First-principles data

Task: estimate the r2SCANh result for La11CuIn8Ga12O48 (space group P1).
Answer: calculated electronic band gap 1.63 eV

Q: What does HSE06 give for Ba2SrWO6 (space group R-3)?
A: The calculated electronic band gap is 4.50 eV.

Task: estimate the r2SCAN+rVV10 result for Zr5CoSb3 (space group P63/mcm).
Answer: calculated electronic band gap 0.00 eV

Task: estimate the HSE06 result for Al2CTe (space group Pna21).
Answer: calculated electronic band gap 2.24 eV

Q: What does HSE06 give for CsBiHgTe3 (space group Cmcm)?
A: The calculated electronic band gap is 1.07 eV.

Task: estimate the DD-r2SCANH result for Mg4TiN4 (space group Cmcm).
Answer: calculated electronic band gap 3.82 eV

Task: estimate the HSE06 result for delafossite AgScO2 (space group R-3m).
Answer: calculated electronic band gap 3.54 eV
Experiment gives it an optical gap of 3.8 eV (powder, diffuse reflectance).

Q: What does r2SCAN+U give for Ba3NiO4 (space group R-3)?
A: The calculated electronic band gap is 2.31 eV.

Task: estimate the HSE06 result for Ga2TeS2 (space group I41md).
Answer: calculated electronic band gap 3.02 eV

Task: estimate the r2SCAN result for CrP4 (space group C2/c).
Answer: calculated electronic band gap 0.00 eV

Task: estimate the r2SCAN result for ScTa2Al4 (space group I4/mmm).
Answer: calculated electronic band gap 0.00 eV

Q: What does HSE06 give for Rh3TlPbSe2 (space group R-3m)?
A: The calculated electronic band gap is 0.00 eV.

Q: What does HSEsol give for KBiO2 (space group C2/c)?
A: The calculated electronic band gap is 2.66 eV.

Q: What does HSE06 give for CsSbS2 (space group P21/c)?
A: The calculated electronic band gap is 2.59 eV.

Q: What does r2SCAN give for Y6IrO12 (space group R-3)?
A: The calculated electronic band gap is 1.07 eV.

Task: estimate the r2SCANh result for β-SiC.
Answer: calculated electronic band gap 2.28 eV
In the lab, it shows a band gap of 2.3 eV (3C, indirect).